Benchmark for C6H6CdN10O2S (P-1)

### Volume
| source | value | notes |
|---|---|---|
| r2SCAN+rVV10 | 11.9 Å³/atom | calculated |
| expt. | 12.39 Å³/atom | 293 K, diffraction |